DFT results

orthorhombic Rb3TaS2Se2 (space group Fmm2), As dopant on a S site, 25% As doping | HSE06 | computed maximum gap around the Fermi energy 1.502 eV | computed ε(lowest unoccupied) − ε(highest occupied) 0.858 eV | net spin magnetic moment per cell 1 Bohr magnetons | largest on-site spin moment 0.383 Bohr magnetons
rhombohedral CdZn2S2Se (space group R3m) | HSE06 | computed maximum gap around the Fermi energy 1.757 eV | computed ε(lowest unoccupied) − ε(highest occupied) 1.757 eV
wurtzite zinc sulphide (space group P63mc), Se dopant on a Zn site, 1 out of 18 | HSE06 | computed maximum gap around the Fermi energy 2.377 eV | computed ε(lowest unoccupied) − ε(highest occupied) 2.377 eV; vs experimental value: undoped ZnS (2H, P63mc): band gap 3.91 eV (2 K, gap at Gamma)
trigonal In4Ga2TeSe5 (space group P3m1), Ge dopant on a Ga site (next to 1 In and 3 Se), 1 out of 6 | PBEsol+D3(BJ) | computed maximum gap around the Fermi energy 0.402 eV | computed ε(lowest unoccupied) − ε(highest occupied) 0.000 eV
orthorhombic GaAlS3 (space group Pnma), neutral Li interstitial, cell size N_atoms = 40 | optB86b-vdW | computed maximum gap around the Fermi energy 2.809 eV | computed ε(lowest unoccupied) − ε(highest occupied) 0.000 eV
clinopyroxene magnesium metagermanate (space group C2/c) | revTPSS | computed maximum gap around the Fermi energy 2.431 eV | computed ε(lowest unoccupied) − ε(highest occupied) 2.431 eV; vs experimental value: MgGeO3 (Pbca): optical gap 5.68 eV (polycrystal, 295 K, diffuse reflectance)
Ca2ZrSnN4 (space group P2/m), Sc substituting for Ca (site 2 of 2), 1 in 8 | AM05 | computed maximum gap around the Fermi energy 0.970 eV | computed ε(lowest unoccupied) − ε(highest occupied) 0.000 eV
TiSn2Pt2Se10, 2D sheet | optB88-vdW | computed maximum gap around the Fermi energy 0.249 eV | computed ε(lowest unoccupied) − ε(highest occupied) 0.249 eV
MgCd3SeTe3 (space group Amm2) | DSH | computed maximum gap around the Fermi energy 1.982 eV | computed ε(lowest unoccupied) − ε(highest occupied) 1.982 eV
tetragonal CuAsO4 (space group I-4), Ag dopant on a Cu site, 1 out of 4 | HSE06 | computed maximum gap around the Fermi energy 2.674 eV | computed ε(lowest unoccupied) − ε(highest occupied) 2.240 eV
rhombohedral Sc3GaAlN5 (space group R3m), P dopant on a N site (site 4 of 5), 1 out of 20 | HSE06 | computed maximum gap around the Fermi energy 1.391 eV | computed ε(lowest unoccupied) − ε(highest occupied) 1.391 eV
tetragonal germania, Co dopant on a Ge site, 1 out of 8 | LDA+U (remark: doubtful) | computed maximum gap around the Fermi energy 0.270 eV; vs experimental value: undoped GeO2 (rutile, P42/mnm): band gap 4.68 eV (10 K, optical absorption)